Simulation summary

We ran GGA-PBE on iron palladium [R-3m, No. 166] (moments aligned ferromagnetically) and found that its energy of formation is 0.01 eV/atom.
When Hf1 Pt1 Te4 [P2/m, No. 10] is calculated with optB88-vdW, the density of states within about 0.2 eV of the Fermi level is 0.362 states/eV per atom.
When ordered GaP0.6As0.4 [R3m, No. 160] is calculated with GGA-PBEsol, the density is 4.658 g/cm³, the mean distance to the nearest neighbour is 2.372 Å, the lattice constant a is 3.906 Å, the lattice constant c is 47.86 Å and the mean distance from the Ga site to its 4 nearest neighbours is 2.393 Å.
When cubic BaMoO3 (P = 20 GPa) is calculated with r²SCAN, the calculated band gap is 0.00 eV.
When As1 Au1 F4 [Cmmm, No. 65] (P = 8 GPa) is calculated with GGA-PBEsol, the volume is 13.9 Å³/atom.
We ran SevenNet-0 (machine-learned potential) on tetragonal BaNi2As2 and found that its volume is 20.4 Å³/atom.
When CsCl-type LaZn [Pm-3m, No. 221] is calculated with GGA-PBE, the density of states within about 0.2 eV of the Fermi level is 1.077 states/eV per atom, the mean Fermi velocity is 3.892 10⁵ m/s, the shear modulus (Hill average) is 25.58 GPa, the Young's modulus (Hill average) is 65.01 GPa, the elastic constant C11 is 68.74 GPa and the elastic constant C12 is 36.48 GPa.
When unstrained Na1 P1 Zn1 (P4/nmm) is measured, a = 4.066 Å. When Na1 P1 Zn1 [P4/nmm, No. 129] (uniaxial strain ε = -1.5% along [001]) is calculated with GGA-PBEsol, the lattice constant a is 4.019 Å, the lattice constant c is 6.744 Å, the density is 3.638 g/cm³, the mean distance to the nearest neighbour is 2.617 Å, the shortest distance from P to its first shell of neighbours is 2.472 Å and the longest distance from P to its first shell of neighbours is 2.472 Å.
We ran GGA-PBEsol on Al1 In2 N4 Y1 [I-4, No. 82] and found that its hole mass (harmonic mean over directions) is 2.187 m_e.
Experimentally, unstrained Cu1 Ti1 (P4/mmm) has a volume of 14.08 Å³/atom (diffraction). We ran GGA-PBEsol on Cu1 Ti1 [P-6m2, No. 187] ((0001) biaxial strain, ε = -1.6%) and found that its volume is 13.5 Å³/atom.
When Al1 B1 N2 [P-6m2, No. 187] is calculated with PBE+rVV10L, the calculated band gap is 2.41 eV.
When Ga1 N2 Sb1 [P3m1, No. 156] is calculated with GGA-PBEsol, the volume is 15.8 Å³/atom.
Experiment gives SnS (orthorhombic, Pnma) a band gap of 1.08 eV. We ran GW (G0W0@PBE) on tin monosulfide [P63mc, No. 186] and found that its calculated band gap is 0.91 eV.
When Ag3 As4 Eu4 In1 [P-6m2, No. 187] (P = 1.5 GPa) is calculated with RPBE, the net moment is 2.39 μB/atom.
We ran GGA-PBEsol on a sheet of PbSe (-2% biaxial strain in its plane) (remark: without LO-TO splitting) and found that its top optical phonon is 164 cm-1.
When a 2D sheet of ordered NbMo0.5W0.5S4 (ε_biax = +1% in plane) is calculated with GGA-PBE, the work function is 5.85 eV.